Task: estimate the PBEsol+SOC result for Al3U in Pm-3m, cubic (under uniaxial strain of +2.25% in the [001] direction, other dimensions fixed) (remark: not the ground state).
Answer: electronic density of states near the Fermi level (within about 0.2 eV) 1.619 states/eV per atom, largest on-site spin moment 1.523 Bohr magnetons and magnitude of the largest atomic orbital magnetic moment 1.657 Bohr magnetons

Q: What does DD-r2SCANH give for C7H6N4S in P-1, triclinic?
A: The theoretical minimum vertical band gap is 4.300 eV.

Experimentally, IrS2 (Pnma) has a volume of 16.54 Å³/atom (diffraction).
Q: What does HSE12+SOC give for IrS2 in Pa-3, cubic?
A: The V/N is 15.2 Å^3/atom.

Measurements on Mo (Im-3m) find a volume of 15.57 Å³/atom (diffraction).
Q: What does PET-OMat-S (machine-learned potential) give for Mo in P6/mmm?
A: The V/N is 16.0 Å^3/atom.